DFT results

Crystal & Space group & Method & Calculated bandgap energy [eV] & experiment \\
\hline
ordered Al$_{0.25}$Ga$_{0.75}$N & P1, No. 1 & HSE03 & 3.50 & Al0.25Ga0.75N (alloy): optical gap = 4.2 eV (film, nanostructure, 10 K, approximate absorption edge, waveguide layer in GaN quantum dot heterostructure, photoluminescence excitation) \\
ZrSiO4 & I41/amd & PBEsol & 4.69 & band gap = 7.1 eV (estimate from synchrotron-excited luminescence spectra) \\